First-principles data

ZrTiMoLi [F-43m]
functional: GGA-PBEsol
cell volume per atom: 16 Å^3/atom

Cd4SSeTe2 [R3m]
functional: GGA-PBEsol
cell volume per atom: 30 Å^3/atom

InO [I4/mmm]
functional: PBEsol+D3(BJ)-ATM
cell volume per atom: 18 Å^3/atom

B2 IrAl [Pm-3m]
functional: vdW-DF2
cell volume per atom: 15 Å^3/atom

SrZn<sub>3</sub>Ga [I4mm]
functional: r²SCAN
cell volume per atom: 20 Å^3/atom

Co<sub>3</sub>RhFe<sub>2</sub>Ga<sub>2</sub> [Fmmm]
functional: MACE-MPA-0 (machine-learned potential)
cell volume per atom: 12 Å^3/atom

SrTiBr<sub>6</sub> [R-3m]
functional: rev-vdW-DF2
cell volume per atom: 37 Å^3/atom

Zr<sub>2</sub>IrNi<sub>3</sub> [R-3m]
functional: r²SCAN
cell volume per atom: 15 Å^3/atom

D022 NbPd<sub>3</sub>, -1.5% equibiaxial strain in (110)
functional: GGA-PBEsol
cell volume per atom: 15 Å^3/atom
lab value: unstrained NbPd3 (I4/mmm): volume = 15.01 Å³/atom (diffraction)

YNi<sub>2</sub>Si<sub>2</sub> [I4/mmm], -1% equibiaxial strain in (110)
functional: DFT-LDA
cell volume per atom: 14 Å^3/atom
lab value: unstrained YNi2Si2 (I4/mmm): volume = 14.97 Å³/atom (diffraction)

MoPt2Cu [Pmmm]
functional: GGA-PBEsol
cell volume per atom: 14 Å^3/atom

ScBiO<sub>3</sub> [Cc], -3% equibiaxial strain in (001)
functional: PET-OMAD-S (machine-learned potential)
cell volume per atom: 13 Å^3/atom
lab value: unstrained ScBiO3 (C2): volume = 13.73 Å³/atom (diffraction)

2H-ScCuO2 [P63/mmc], -1% uniaxial strain along [1-100]
functional: r2SCAN+D3(BJ)-ATM
cell volume per atom: 13 Å^3/atom
lab value: unstrained ScCuO2 (P63/mmc): volume = 12.79 Å³/atom (300 K, diffraction)

CdHg<sub>3</sub>Te<sub>4</sub> [R3m], under 0.5 GPa pressure
functional: GGA-PBEsol
cell volume per atom: 34 Å^3/atom

Rb2TlInO4 [P2/m], -1% biaxial strain in the (010) plane
functional: TM
cell volume per atom: 16 Å^3/atom

LuVSe<sub>4</sub> [I4<sub>1</sub>/a]
functional: r2SCAN-L
cell volume per atom: 24 Å^3/atom